DFT results

According to EAM (force field), Co2Fe3Ni (space group P-3m1, #164) (+0.75% biaxial strain in the (0001) plane) has a volume per atom of 12 Å³ per atom. According to DFT (PBEsol), N3NbTi2 (space group Immm, #71) (+0.75% biaxial strain in the (001) plane) has a volume per atom of 10 Å³ per atom. At the DFT (PBE) level, Be7Dy3Mn2 (space group R-3m, #166) shows a volume per atom of 14 Å³ per atom. At the PBEsol+D3(BJ) level, AuInSeTe (space group P3m1) (at 2 GPa) shows a volume per atom of 28 Å³ per atom. According to DFT (PBEsol), ordered In0.5Ga0.5Sb (space group P3m1, #156) has a volume per atom of 31 Å³ per atom. At the PBE+U level, rutile-type nickel difluoride (+1.2% biaxial strain in the (001) plane) shows a volume per atom of 11 Å³ per atom. Experimentally, unstrained NiF2 (P42/mnm) has a volume of 11.11 Å³/atom (diffraction). At the DFT (PBE) level, ordered Ge0.25Si0.75O2 (space group C2, #5) shows a volume per atom of 15 Å³ per atom. At the optB88-vdW level, SnMoS2Se2 (space group P3m1) shows a volume per atom of 22 Å³ per atom. At the PBE+D3(BJ) level, ordered InSe0.625S0.375 (space group P3m1, #156) shows a volume per atom of 28 Å³ per atom. At the PET-OMat-S (machine-learned potential) level, nickel monoaluminide (space group R-3m, #166) shows a volume per atom of 13 Å³ per atom. As measured, NiAl (Pm-3m) has a volume of 11.96 Å³/atom (diffraction). According to DFT (PBE), AlB2P3 (space group P3m1) has a volume per atom of 15 Å³ per atom. At the DFT-LDA level, ordered In0.25Ga0.25Al0.5P (space group P3m1, #156) shows a volume per atom of 21 Å³ per atom. At the r2SCAN meta-GGA level, AlCo4LiSe8 (space group F-43m, #216) shows a volume per atom of 19 Å³ per atom. At the r2SCAN+D4 level, CaI2 (space group Pnnm) shows a volume per atom of 41 Å³ per atom. According to PET-OMat-S (machine-learned potential), iron disilicide (space group Fmmm, #69) has a volume per atom of 12 Å³ per atom. When FeSi2 (P4/mmm) is measured, the volume is 12.47 Å³/atom (diffraction). According to DFT (PBE), BiNbO6Pb2 (space group Amm2, #38) (-3% biaxial strain in the (010) plane) has a volume per atom of 18 Å³ per atom.